Simulation summary

VZn3 (Pm-3m), -4.5% biaxial strain in the (001) plane | r2SCAN | average volume per atom 12.8 Å³ per atom; vs observed: unstrained VZn3 (Pm-3m): volume 14.24 Å³/atom (diffraction)
antiperovskite Ti$_3$AlN, +0.75% biaxial strain in the (001) plane | PBEsol | average volume per atom 13.8 Å³ per atom